Simulation summary

When CaMgSi2O6 (C2/c) is measured, the static permittivity is 8.3 (monoclinic C2/c, ceramic, at 8-12 GHz, corrected for porosity). revPBE predicts that diopside (calcium magnesium metasilicate) has a static permittivity of 9.1. r²SCAN+D3 predicts that KTP-type rubidium titanyl arsenate has a static permittivity of 19.3. Experimentally, BaGd2CuO5 (Pnma) has a static permittivity of 16 (at 11.05 GHz). revPBE+D3 gives Gd-211 (Gd211) a static permittivity of 23.1. PBEsol predicts that BiTeI (bismuth telluride iodide) in P3m1 has a static permittivity of 26.6. Measurements on AgGaSe2 (I-42d) find a static permittivity of 9.05 (in the basal plane, 300 K, infrared). HSE06+D3 gives chalcopyrite AGSe a static permittivity of 9.2. Measurements on Ba2ZnWO6 (Fm-3m) find a static permittivity of 28.1 (ceramic, at 8 GHz, sintered at 1340 C). PBE gives Ba2ZnWO6 in Fm-3m a static permittivity of 42.1. r²SCAN+D4, with HSE06's ε∞ predicts that mullite-type BiMn2O5 has a static permittivity of 25.5. In the lab, CoO (Fm-3m) shows a static permittivity of 13.4 (at 450 MHz). HSEsol gives cubic cobalt monoxide in Fm-3m a static permittivity of 12.9. In experiments on BaTm2ZnO5 (Pnma), the static permittivity is 16.1 (at 9.9 GHz). r²SCAN+rVV10 gives BaTm2ZnO5 in Pnma a static permittivity of 17.2. As measured, GeS (Pnma) has a static permittivity of 25.1 (along c). HSEsol gives alpha-germanium monosulfide a static permittivity of 21.1. r²SCAN+D4, with HSE06's ε∞ predicts that cubic spinel cadmium chromite has a static permittivity of 9.8. HSE06+D3 predicts that cubic boron arsenide has a static permittivity of 8.9.